First-principles data

corundum-type V2O3 [R-3c] was studied in PBE, where its isotropic shear modulus equals 96.8 GPa, its isotropic Young's modulus equals 251 GPa, its isotropic Poisson's ratio equals 0.297, its elastic constant C11 equals 298 GPa, its elastic constant C12 equals 130 GPa and its elastic constant C13 equals 168 GPa. When it is measured, the shear modulus is 81.2 GPa (α-Al2O3 type (trigonal), single crystal, 298 K, Hill average, ultrasonic pulse), the Poisson's ratio is 0.294 (α-Al2O3 type (trigonal), single crystal, 298 K, Hill average, ultrasonic pulse), the C11 is 216 GPa (trigonal, single crystal, 293 K, ultrasonic), the C12 is 71.5 GPa (high-temperature metallic phase, 298 K) and the C13 is 148 GPa (trigonal, single crystal, 293 K, ultrasonic).
Within revPBE+D3, monoclinic Li2CO3 is found to have a static permittivity of 5.7. When it is measured, the static permittivity is 4.9 (291 K, at 0.2 MHz).
CsVO3 [Pbcm, no. 57] was studied in revTPSS, where its volume equals 20.2 Å³ per atom. In the lab, it shows a volume of 19.11 Å³/atom (diffraction).
Within vdW-DF-cx, RbSn2Br5 [I4/mcm] is found to have a calculated band gap of 2.28 eV. Measurements on it find an optical gap of 3.2 eV (powder, optical spectroscopy).
Within LDA, RbCaF3 [Pm-3m, no. 221] is found to have an elastic constant C33 of 142 GPa, an elastic constant C44 of 20.1 GPa and an elastic constant C66 of 20.1 GPa.
Within r2SCAN0, anti-ReO3 Cu3N is found to have a lattice constant a of 3.797 Å. In the lab, it shows a = 3.807 Å (ReO3 type).
Within RPBE, K3Nb2AsSe11 [Cc, no. 9] (remark: it relaxed far from the starting structure) is found to have a volume of 33.9 Å³ per atom. In experiments on it, the volume is 27.76 Å³/atom (diffraction).
Within LDA, pyrite-type NiSe2 [Pa-3, no. 205] is found to have a net moment of 0.00 μB per atom.
CdI2-type FeI2 was studied in rVV10 (remark: in its own antiferromagnetic order), where its net moment equals 0.00 μB per atom.
Within vdW-DF3-opt2, AlB2-type ScB2 is found to have an energy of formation of -0.90 eV per atom. In experiments on it, the formation enthalpy is -307 kJ/mol (298 K, solute-solvent drop calorimetry).
CaCu5-type LaNi5 was studied in PBE, where its net moment equals 0.24 μB per atom.
D03 Fe3Ga was studied in LAK, where its energy of formation equals 0.01 eV per atom.
Within PBE0, CaC2 [I4/mmm, no. 139] is found to have a calculated band gap of 3.40 eV.
Within vdW-DF-cx, α-Mg3Sb2 is found to have an energy of formation of -0.40 eV per atom. In experiments on Mg3Sb2 (P-3m1), the formation enthalpy is -68 kcal/mol.
α-MgH2 [P42/mnm] (on the r2SCAN structure) was studied in G₀W₀@PBE, where its calculated band gap equals 5.93 eV.
Within BLYP, gamma-CuI is found to have an energy of formation of -0.21 eV per atom. When CuI (F-43m) is measured, the formation enthalpy is -67.8 kJ/mol, or -0.351 eV/atom (marshite, 298 K).
Within HSE06, Cs2HgSe2 [Pbam, no. 55] is found to have a lattice constant a of 8.387 Å, a lattice constant b of 10.567 Å and a lattice constant c of 4.835 Å. Experiment gives it a = 8.185, b = 10.33, c = 4.711 Å (single crystal, 100 K, single-crystal X-ray diffraction, on the paper's own axes).
filled skutterudite CeFe4P12 [Im-3, no. 204] was studied in revPBE, where its energy of formation equals -0.62 eV per atom.
Within BLYP, GdB6 [Pm-3m, no. 221] is found to have a volume of 10.2 Å³ per atom. Experiment gives it a volume of 9.93 Å³/atom (diffraction).
Heusler Ni2HfGa was studied in LDA, where its volume equals 13.1 Å³ per atom. In experiments on Ni2HfGa (Fm-3m), the volume is 13.81 Å³/atom (diffraction).
Bi2Fe4O9 [Pbam, no. 55] was studied in optB86b-vdW, where its calculated band gap equals 0.61 eV. In experiments on it, the band gap is 2.1 eV (approximate value).
rock-salt CaO [Fm-3m, no. 225] was studied in r2SCAN0, where its electronic permittivity equals 3.20. In experiments on CaO (Fm-3m), the electronic permittivity is 3.33 (rocksalt).
CsCl-type TlBr [Pm-3m, no. 221] was studied in r2SCAN0, where its electronic permittivity equals 5.00. As measured, TlBr (Pm-3m) has an electronic permittivity of 5.41 (CsCl type).
Pd3Pb [Pm-3m, no. 221] was studied in r2SCAN+D4, where its lattice constant a equals 4.059 Å. Measurements on Pd3Pb (Pm-3m) find a = 4.022 Å (ordered Cu3Au type).
chalcopyrite CuInSe2 [I-42d] was studied in vdW-DF2, where its volume equals 28.0 Å³ per atom. Experiment gives it a volume of 24.29 Å³/atom (diffraction).
Within r2SCAN, TmAu2 [I4/mmm, no. 139] is found to have a volume of 20.0 Å³ per atom. As measured, it has a volume of 19.69 Å³/atom (diffraction).
grossular (Ca3Al2Si3O12) was studied in PBE0, where its lattice constant a equals 11.847 Å. When it is measured, a = 11.851 Å (grossular, synthetic end member).
Within r2SCANh, B2 YIr [Pm-3m] is found to have an energy of formation of -0.92 eV per atom. Measurements on YIr (Pm-3m) find a formation enthalpy of -132 kJ/mol (powder, direct synthesis calorimetry at 1473 K).
Within B3LYP, cristobalite-type BPO4 [I-4, no. 82] is found to have a static permittivity of 4.7.
CsPbI2Br [Pnma] (on the r2SCAN+rVV10 structure) was studied in HSE06, where its calculated least direct gap equals 2.38 eV.
CsBi4Te6 [C2/m, no. 12] was studied in LDA, where its lattice constant a equals 51.033 Å, its lattice constant b equals 4.344 Å, its lattice constant c equals 14.157 Å and its cell angle β equals 101.56 degrees. As measured, it has a = 51.92, b = 4.402, c = 14.512 Å (single crystal, 293 K, single-crystal X-ray diffraction, on the paper's own axes).
Within mTASK, Dy2O3 [Ia-3, no. 206] (at the r2SCAN geometry) (remark: 4f levels left out) is found to have a calculated least direct gap of 6.75 eV. As measured, it has a band gap of 4.9 eV (optical edge).